[r²SCAN] AgCoS2 (R-3m): atomic volume = 17.2 A^3/atom
[rVV10] Sn3GeSe4 (Pm), ε_[010] = -0.75%, uniaxial: atomic volume = 27.9 A^3/atom
[rigid-ion Morse (force field)] tetragonal BaTiO3 (P4mm), (110) in-plane biaxial strain of -0.8%: atomic volume = 12.7 A^3/atom [expt.: unstrained BaTiO3 (P4mm): volume = 12.81 Å³/atom (298 K, diffraction)]
[HSE06] BaPdSi3 (I4mm): atomic volume = 19.7 A^3/atom
[HSE06] NbW3CN3 (Pmm2): atomic volume = 10.2 A^3/atom
[LDA] PdInSn (F-43m): atomic volume = 21.5 A^3/atom
[BEEF-vdW] HfZrTa4 (F-43m): atomic volume = 20.3 A^3/atom
[HSE06] CsMgBeBr5 (P1): atomic volume = 35.7 A^3/atom